{"formula": "α-cristobalite silica", "case": "(001)-oriented surface, 7.1-Å-thick slab", "xc": "GGA-PBE", "theoretical minimum vertical band gap [eV]": 3.607, "observed": "bulk SiO2 (P42/mnm): optical gap 8.75 eV (single crystal, 290 K, optical absorption threshold)"}
{"formula": "vacancy-ordered double perovskite rubidium hexachlorostannate", "sg": "Fm-3m, #225", "case": "(111)-oriented surface, 17.5-Å-thick slab", "xc": "GGA-PBEsol", "IP [eV]": 6.88}
{"formula": "orthorhombic WMo2", "sg": "Fmmm, #69", "xc": "GGA-PBE", "a [Å]": 3.168, "unit-cell edge length b [Å]": 4.482, "lattice parameter c [Å]": 13.43, "theoretical density [g/cm3]": 13.09, "mean nearest-neighbour (NN) spacing [Å]": 2.738, "minimum interatomic distance [Å]": 2.735}
{"formula": "Al2NP", "sg": "P3m1", "xc": "DFT-LDA", "V/N [Å³ per atom]": 14.6}